DFT results

At the PBEsol level, V4Pd3Pt (Fmm2) shows an atomic volume of 14 A^3/atom.

At the HSE06@PBE level, an isolated sheet of SnGeS3 (biaxially strained in plane by +2%) shows an ionisation energy of 6.3 eV.

At the r2SCAN level, thortveitite-type In2Ge2O7 (C2/m) shows an atomic volume of 13 A^3/atom. In experiments on In2Ge2O7 (C2/m), the volume is 12.54 Å³/atom (diffraction).

At the B1WC level, Ba3ZnSe4 (R-3c) (uniaxial strain ∥ [0001]: +1.6%) shows a calculated minimum direct band gap of 2.734 eV and a median optical excitation energy of 6.467 eV.

At the CHGNet 0.3.0 (machine-learned potential) level, VFe4AlSi2 (R3m) shows an atomic volume of 11 A^3/atom.

At the PET-OMAD-S (machine-learned potential) level, AgAlHfSe4 (I-4) shows a Hill shear modulus of 10.49 GPa, a VRH Young's modulus of 27.83 GPa, an elastic stiffness coefficient c11 of 35.53 GPa, an elastic stiffness coefficient c12 of 15.92 GPa, an elastic stiffness coefficient c13 of 25.37 GPa and an elastic stiffness coefficient c33 of 44.02 GPa.

According to HSE06, Hf3Ga5 (Pmmm) has a density of states N(E) averaged over approximately EF ± 0.2 eV of 0.337 states/eV per atom.

According to r2SCAN, molybdenum monophosphide (I41md) has an atomic volume of 14 A^3/atom. Experiment gives MoP (P-6m2) a volume of 14.35 Å³/atom (diffraction).

According to BEEF-vdW, C8H2Cl4O4 (C2/m) (at 4.5 GPa) (remark: doubtful) has a hole conductivity effective mass (directional harmonic mean) of 3.665 m_0.

At the PBEsol level, Ge3Si2C (P3m1) shows a density of states N(E) averaged over approximately EF ± 0.4 eV of 0.158 states/eV per atom.

According to HSE06, IrNi6Ag (P4/mmm) has a density of states N(E) averaged over approximately EF ± 0.2 eV of 0.291 states/eV per atom, a spin polarisation in the vicinity of the Fermi level of -27.34 % and a largest on-site spin moment of 1.036 Bohr magnetons.

At the r2SCAN+SOC level, rhombohedral LaNiO3 shows an atomic volume of 11 A^3/atom. When it is measured, the volume is 11.25 Å³/atom (diffraction).

According to PET-OMat-S+D3(BJ) (machine-learned potential), CsKLaBiS4 (P2/m) (remark: without LO-TO splitting) has a maximum zone-center phonon frequency (no LO-TO splitting) of 266 cm-1.

According to r2SCAN, CaLaIr4As4 (P4/mmm) (+4.5% isotropic strain within the (001) plane) has a strain-induced change in total energy of 49.43 meV per atom and a mean in-plane stress σ∥ (positive = tensile) of 8.296 GPa.

According to MN15-L, ordered CaAuAs0.5Sb0.5 (P3m1) (+3% isotropic strain within the (0001) plane) has a density of states N(E) averaged over approximately EF ± 0.2 eV of 0.082 states/eV per atom.

At the r2SCAN level, LaPdPtGe2 (F222) (I-4m2-ordered) shows a calculated Eg of 0.0 eV.